First-principles data

## ZnZr2C [Cmcm]
r²SCAN results
net magnetization: 0.0 μ_B/atom

## In4Rh2Hf5(041) surface [Pbam]
r²SCAN results
E_vac − EF: 4.1 eV

## Sr3AsP [Pnma]
G0W0@r2SCAN (with r2SCAN's spin-orbit coupling added) results
theoretical min. direct gap (G0W0, incl. SOC): 1.77 eV
theoretical G₀W₀+SOC gap difference Eg(direct) − Eg(fundamental): 0.00 eV

## WHo6O12 [R-3]
r²SCAN results
enthalpy of formation: -3.7 eV atom⁻¹

## Sc2InC [P63/mmc]
r²SCAN results
volume per atom: 19 Å³/atom

## fergusonite NbGdO4
r²SCAN results
net magnetization: 0.0 μ_B/atom

## Ni13Tb3B2 [P6/mmm]
r2SCAN+rVV10 results
volume per atom: 12 Å³/atom
experiment: volume = 12.86 Å³/atom (diffraction)

## Mg2ZnO3 [Cmc21]
r²SCAN results
enthalpy of formation: -2.5 eV atom⁻¹